When Ni2SbTe2 (R-3m) is calculated with r2SCAN+rVV10, the ρ is 7.97 g cm⁻³, the formation energy with respect to competing phases is 180 meV/atom, the atomization energy per atom is 3.63 eV/atom and the D(E_F) is 0.75 per eV per atom.

When MgTl (R-3m) is calculated with PBEsol, at 300 K with vibrations, the mean atomic volume at room temperature from the PBEsol functional with lattice vibrations is 24.70 Å³/atom. In experiments on MgTl (Pm-3m), the volume is 23.88 Å³/atom (diffraction).

We ran DFT (LDA) on CuScOSe (P4/nmm) and found that its E_form is -2.00 eV/atom.

We ran DFT-HSE06 on tetragonal BiOCl (P4/nmm) and found that its calculated direct band gap is 4.10 eV. Experimentally, it has a smallest direct gap of 3.5 eV (298 K, optical absorption).

When LuNiIrB (P3212) is calculated with DFT-r2SCAN, the ρ is 12.97 g cm⁻³, the formation energy with respect to competing phases is 3 meV/atom, the atomization energy per atom is 6.30 eV/atom and the D(E_F) is 0.40 per eV per atom.

When CaFeO3 (P21/c) is calculated with DFT-HSE06, the magnetic moment is 0.00 μB/atom.

We ran r2SCAN, from the Fermi surface on Zr2Ga (P63/mmc) and found that its mean plasma frequency is 4.09 eV.

When YBrCl4 (P21) (nonmagnetic calculation) is calculated with r2SCAN+rVV10, the ρ is 3.36 g cm⁻³ and the atomization energy per atom is 3.68 eV/atom.